HSE06+D3(BJ) gives monoclinic HfZrTi₂Te₈ [P2/m, no. 10] (-2.25% uniaxial strain along [100]) a theoretical band gap Eg of 0.00 eV.
PBEsol+U gives cubic La₆LuSe₈ [Fm-3m, no. 225] a theoretical band gap Eg of 0.00 eV.
HISS predicts that orthorhombic Eu₂MgZnAl₆ [C222, no. 21] (-1.5% biaxial strain in the (100) plane) has a theoretical band gap Eg of 0.00 eV.
DFT-HSE06 gives orthorhombic Sr₂NiTeO₆ [Immm, no. 71] (spins up-up-down) a theoretical band gap Eg of 3.34 eV. In the lab, Sr2NiTeO6 (C2/m) shows a band gap of 3.71 eV (powder, 298 K, diffuse reflectance).
DFT-HSE06 predicts that orthorhombic In₃AlP₄ [Cmmm, no. 65] has a theoretical band gap Eg of 0.00 eV. Experimentally, In3AlP4 (alloy, P63mc) has a band gap of 2.05 eV (nanostructure, 300 K, cathodoluminescence).
DFT-PBEsol gives cubic PtNi₃Al₄ [Im-3m, no. 229] a theoretical band gap Eg of 0.00 eV.
DFT-HSE06 gives orthorhombic Cu₂HgSiO₄ [Pmn2₁, no. 31] a theoretical band gap Eg of 0.23 eV.
r2SCAN+D3(BJ) gives C6H4BrNO [P21] (at 3 GPa) a theoretical band gap Eg of 1.03 eV.